BaZrO3 (barium zirconium oxide) [I4/mcm], nitrogen dopant on an oxygen site (NO) (6-fold site), 16.7% N
functional: r2SCAN meta-GGA
remark: doubtful
largest spin moment on one atom: 0.586 μB

Al2B3N5 [R3m], neutral boron vacancy (VB) (site 3 of 3), 40-atom cell
functional: GGA-PBEsol
largest spin moment on one atom: 0.226 μB

MnZn5Se6 [Pmm2]
functional: GGA-PBE
largest spin moment on one atom: 4.158 μB

TeI (tellurium(I) iodide), selenium dopant on an iodine site (SeI) (2-fold site) in a sheet, 1 in 16
functional: HSE03
largest spin moment on one atom: 0.130 μB

PtCuNi [F-43m]
functional: GGA-PBEsol
largest spin moment on one atom: 0.692 μB

BiCrO3 (bismuth chromite) [R32]
functional: AM05+U
largest spin moment on one atom: 2.964 μB
expt.: BiCrO3 (monoclinic distorted perovskite, C2/c): ordered moment 2.55 μB (powder, for Cr, neutron diffraction)

Ti2TaRuO8 [Immm]
functional: GGA-PBEsol
largest spin moment on one atom: 0.580 μB

CoAgAl2, slab model of the (110) surface, about 8 Å thick (on the ordered crystal's own axes), with Ru for the outermost Al
functional: GGA-PBEsol
largest spin moment on one atom: 1.615 μB

LiCo3O6 [C2/m]
functional: GGA-PBEsol
largest spin moment on one atom: 0.545 μB

rock-salt neodymium(III) nitride
functional: r2SCAN meta-GGA
largest spin moment on one atom: 2.715 μB
expt.: ordered moment 2.69 μB (for Nd, by neutron diffraction, on a powder)

Rh2CoNiTi3Al [Amm2]
functional: DFT-LDA
remark: doubtful
largest spin moment on one atom: 0.255 μB

Ba2MnSnO6 [P-3m1]
functional: PBEsol+U
largest spin moment on one atom: 2.913 μB

FeGa3 (iron trigallide) [P42/mnm], (001) surface, 16.2 Å film
functional: DFT-LDA
largest spin moment on one atom: 1.379 μB

Au5Ag, (110) film, about 8 Å thick ({210} on the underlying cubic axes), with Ni for the outermost Au
functional: GGA-PBEsol
largest spin moment on one atom: 0.392 μB

perovskite rubidium trifluoromanganate
functional: TASK
largest spin moment on one atom: 4.578 μB

FeBr3 [R-3], under -2.4% of biaxial strain in the (0001) plane
functional: AM05+U
largest spin moment on one atom: 4.074 μB
expt.: unstrained FeBr3 (R-3): ordered moment 4.9 μB (single crystal, for Fe, 4.8 K, single-crystal neutron diffraction)

(110) TiAu2 surface [I4/mmm], 4.8 Å film
functional: DFT-LDA
largest spin moment on one atom: 0.000 μB

(11-20) NaCrSe2 surface [R-3m], 3.7 Å film
functional: r2SCAN meta-GGA
largest spin moment on one atom: 2.940 μB

Na2MnCl4 [Pbam]
functional: WC+U
largest spin moment on one atom: 4.661 μB

MnBi2Te4 [R-3m]
functional: AM05
remark: not the ground state
largest spin moment on one atom: 4.147 μB
expt.: ordered moment 4.04 μB (for Mn, 10 K, neutron powder diffraction)

CrF2 (chromous fluoride) [P21/c]
functional: r2SCAN meta-GGA
largest spin moment on one atom: 3.763 μB
expt.: ordered moment 3.96 μB (distorted rutile, for Cr)

(100) TiVO4 surface [P-421m], 9.1 Å film
functional: PW91
largest spin moment on one atom: 1.378 μB

NaCrF4 [P2/m]
functional: PBE+U
largest spin moment on one atom: 2.947 μB

HfVO4 [Cmmm], (010) surface, 13.2 Å film
functional: HSEsol
largest spin moment on one atom: 0.821 μB

Na2NiAlF7 [Imma]
functional: PBE+U
largest spin moment on one atom: 1.784 μB
expt.: Na2NiAlF7 (phase not stated): ordered moment 1.1 μB (for Ni, 4.2 K, neutron diffraction)

Ba2MnFeO6 [P4/mmm], fluorine dopant on an oxygen site (FO) (next to 2 Mn), 16.7% F
functional: GGA-PBEsol
remark: doubtful
largest spin moment on one atom: 2.920 μB

CuZn2As2O8 [P-1]
functional: GGA-PBEsol
largest spin moment on one atom: 0.608 μB

anti-CdCl2-type Cs2O [R-3m], F substituting for O, under +2% of biaxial strain in the (0001) plane, 14.3% F
functional: HSE06 hybrid DFT
largest spin moment on one atom: 0.004 μB

MnTiO3 [R3c]
functional: GGA-PBE
remark: not the ground state
largest spin moment on one atom: 3.987 μB
expt.: ordered moment 3.9 μB (for Mn, 2 K, neutron diffraction)

α-titanous chloride
functional: DFT-LDA
largest spin moment on one atom: 0.721 μB

Fe4Co3Pd [Im-3m]
functional: optB86b-vdW
largest spin moment on one atom: 2.687 μB

ordered Ge1.5Si1.5N4 [P-6], carbon dopant on a nitrogen site (CN) (next to 3 Ge), 1 in 16
functional: GGA-PBE
largest spin moment on one atom: 0.375 μB